With GGA-PBEsol, we obtain for the (10-10) facet of WPt5 (space group R32) (slab thickness = 6.9 Å) a D(E) averaged from about 0.2 eV below to about 0.2 eV above E_F of 0.964 states/eV per atom. With rMS-RPBEl, we obtain for the (110) facet of ScTiCo2 (space group P4/mmm) (slab thickness = 8.4 Å) (remark: doubtful) a net magnetic moment μ of 0.2 μB per atom. With SevenNet-l3i5 (machine-learned potential), we obtain for YTiCu3Pd3 (space group Pm) a formation energy from the elements of -0.5 eV per atom. With r²SCAN, we obtain for Zr2CoS4 (space group Cm) a calculated bandgap of 0.0 eV. With r²SCAN+rVV10, we obtain for a zinc substitutional on aluminum (Zn_{Al}) in YGaAl2 (space group P4/mmm) (1 out of 16) a D(E) averaged from about 0.4 eV below to about 0.4 eV above E_F of 0.308 states/eV per atom. With r²SCAN, we obtain for a zirconium substitutional on titanium (Zr_{Ti}) in Rb2Cu2TiS4 (space group P42/mcm) (1 out of 4) a substitutional energy of 0.1 eV. With DFT-LDA, we obtain for Zr2Ni3 (space group Cmce) (remark: doubtful: it includes the strain energy of another functional's geometry) a formation energy from the elements of -0.4 eV per atom. With GAM, we obtain for an antimony substitutional on germanium (Sb_{Ge}) (site 1 of 3) in MgLa2Ir3Ge4 (space group C222) (1 out of 12) a D(E) averaged from about 0.4 eV below to about 0.4 eV above E_F of 0.648 states/eV per atom. Calculations on the (010) surface of Sc3Cu (space group Pnma) (4.3 Å film) with r²SCAN yield a surface energy σ of 1.6 J m⁻². Calculations on an isolated sheet of NbMo2Se6 (space group Cm) (1-layer slab) with r²SCAN+D3(BJ) yield a mean nearest-neighbour (NN) spacing of 2.538 Å, a distance between the outermost atomic planes of 3.342 Å, a lattice parameter along the a axis of 3.373 Å and a lattice parameter b of 17.51 Å. With HSE, we obtain for dibarium germanate (space group I4/mmm) a volume per atom of 15 A^3/atom. With r²SCAN+rVV10, we obtain for the (001) facet of Fe4Pd4Ni (space group I4/mmm) (slab thickness = 7.2 Å) (remark: doubtful) a spin polarization P close to the Fermi level of -77.50 %. Calculations on the (010) facet of Ta5Mo3 (space group C2/m) (slab thickness = 4.8 Å) with r²SCAN yield a calculated bandgap of 0.0 eV. Calculations on neutral antisite arsenic on the copper sublattice (As_{Cu}) (12-fold site) in CaCu6As2 (space group P4/mmm) (supercell of 36 atoms) with r²SCAN yield an average nearest-neighbor outward relaxation at the defect site of 0.041 Å and a greatest distance moved by any host atom of 0.052 Å. With rev-vdW-DF2, we obtain for Ru2Cu3Pt5Al4 (space group Amm2) (remark: doubtful: it includes the strain energy of another functional's geometry) a formation energy from the elements of -0.3 eV per atom. Calculations on the (101) facet of Fe2Ir3Zn (space group P4/mmm) (slab thickness = 5.2 Å) with GGA-PBEsol yield a surface energy σ of 2.6 J m⁻². Calculations on a neutral scandium vacancy (V_{Sc}) in YSc4 (space group C2/m) (supercell of 30 atoms) with r²SCAN+D3(BJ) yield a D(E) averaged from about 0.4 eV below to about 0.4 eV above E_F of 1.679 states/eV per atom. Calculations on the (100) surface of CaMgSb (space group I4/mmm) (8.8 Å film) with GGA-PBEsol yield a work function φ of 3.7 eV. Calculations on the (001) surface of Ba2SeTe (space group Pmmn) (9.6 Å film) with evGW0@r²SCAN yield a calculated bandgap of 3.5 eV. Calculations on AmI2 (space group P21/c) with GGA-PBEsol yield a maximum local spin moment of 6.628 μB. Calculations on CsOsNO3 (space group Pnma) with HSE yield a lattice parameter along the a axis of 8.556 Å, a lattice parameter b of 7.426 Å, a cell parameter along the c axis of 8.249 Å, a mass density of 4.881 g cm⁻³, a mean nearest-neighbour (NN) spacing of 1.952 Å and a minimum distance between any two atoms of 1.663 Å. In experiments on it, a = 8.409, b = 7.242, c = 8.089 Å (diffraction, on the paper's own axes). With HSE03, we obtain for the (100) facet of Sr2CuFeO3S (space group P4/nmm) (slab thickness = 9.6 Å) (remark: doubtful: a reported test of magnetic order or of stability may not show what is said of it) a net magnetic moment μ of 0.6 μB per atom. Calculations on YZr2Ga (space group Cmcm) with r²SCAN+SOC yield a D(E) averaged from about 0.2 eV below to about 0.2 eV above E_F of 1.053 states/eV per atom. With r²SCAN+rVV10, we obtain for Mo8CP3 (space group P422) a D(E) averaged from about 0.4 eV below to about 0.4 eV above E_F of 0.665 states/eV per atom and an energy relative to the composition-weighted average of Mo2P and Mo2C in their I4/mcm forms of 45.83 meV per atom.